Calculated properties

Compound; Symmetry; System; Functional; Remark; Result; expt.
YScIn₂N₄; No. 8; +2% biaxial strain parallel to (100), zero out-of-plane strain; r2SCAN; -; "energy relative to the unstrained cell 13.13 meV/atom; mean in-plane stress, positive in tension 8.181 GPa"; -
SnGeSe₂; No. 31; -; PBE; -; calculated smallest direct gap 0.813 eV; -
KNaNiF₄; No. 42; (110)-plane biaxial strain: +1%; PBE; -; net magnetic moment 0.00 μB per atom; -
AgCo; R-3m; -; PBE; -; "density of states within about 0.2 eV of the Fermi level 0.980 states/eV per atom; spin polarisation near the Fermi level -70.42 %; largest spin moment on one atom 1.793 μB"; -
beta-tin nitride; -; -1.5% [0001] uniaxial strain; SevenNet-l3i5+D3(BJ) (machine-learned potential); -; "energy relative to the unstrained cell 2.343 meV/atom; uniaxial stress, positive in tension -2.982 GPa"; -
Na₃V₆N₁₁; No. 100; external pressure of 5 GPa; r2SCAN+rVV10; -; mean electron effective mass 1.62 electron masses; -
Ti₃GeO₈; No. 65; (010)-plane biaxial strain: +2.4%; PBE; -; "hole mass (harmonic mean over directions) 2.082 m_e; energy relative to the unstrained cell 19.59 meV/atom; mean in-plane stress, positive in tension 12.00 GPa"; -
Ge4Si3; R3m; -3.6% biaxial strain in the (0001) plane; PBE; -; volume 21.1 Å³ per atom; -
HoPtBi; P42/mmc; -; SevenNet-l3i5 (machine-learned potential); -; energy relative to the F-43m order 222.3 meV/atom; -
CaHfAu10; P6/mmm; -; LDA; doubtful: it includes the strain energy of another functional's geometry; formation energy -0.15 eV per atom; -
CuFeI₄; No. 8; -; rev-vdW-DF2; -; net magnetic moment 0.60 μB per atom; -
Zr₄S₅Se₃; -; atomically thin sheet, under an in-plane biaxial strain of +3.2%; RPBE; -; electron affinity 5.05 eV; -
HfZrNbN₃; No. 156; +3% [0001] uniaxial strain; PBE; -; volume 11.7 Å³ per atom; -
MgFe₂B₂; No. 139; -; LDA (VWN); not the ground state; "density of states within about 0.2 eV of the Fermi level 0.526 states/eV per atom; spin polarisation near the Fermi level -52.98 %; largest spin moment on one atom 1.192 μB"; -
InGaMgO₄; No. 160; -; PBEsol; without LO-TO splitting; highest zone-center phonon frequency 646 cm⁻¹; -
CdZn₄Se₅; No. 119; -; MACE-MPA-0 (machine-learned potential); -; formation energy -0.70 eV per atom; -
wurtzite zinc oxide; No. 186; -; PBE; doubtful; mean electronic relative permittivity 5.559; electronic permittivity 3.75 (wurtzite)
Ti3Pt3GeSi2; P-62m; -1% biaxial strain in the (0001) plane; r2SCAN; -; "energy relative to the unstrained cell 3.095 meV/atom; mean in-plane stress, positive in tension -3.327 GPa"; -
WS₂ (tungsten disulfide); No. 194; external pressure of 1 GPa; GW (G0W0@LDA); doubtful: the k-points may have missed a band edge, or a crossing of bands; calculated smallest direct gap 2.565 eV; WS2 (P63/mmc) at ambient pressure: smallest direct gap 2.0 eV (300 K, A exciton transition energy, exciton binding not added)
SrAg₄AsBi; No. 160; in the SrAg₄SbBi lattice; PBE; -; density of states within about 0.2 eV of the Fermi level 0.170 states/eV per atom; -
ZnGeAs₂ (zinc germanium arsenide); No. 160; -; SevenNet-l3i5 (machine-learned potential); -; formation energy -0.12 eV per atom; ZnGeAs2 (I-42d): formation enthalpy -73.2 kJ/mol
WMoP₂Br₂; No. 187; external pressure of 2 GPa; PBE+D3(BJ); -; change in volume -2.530 %; -
Ti2Ga; P63/mmc; +2% uniaxial strain along [11-20]; PET-OMat-S (machine-learned potential); -; volume 16.3 Å³ per atom; unstrained Ti2Ga (P63/mmc): volume 16.15 Å³/atom (diffraction)
Cd3STe2; Cm; at 1 GPa; AM05; -; calculated smallest direct gap 0.308 eV; -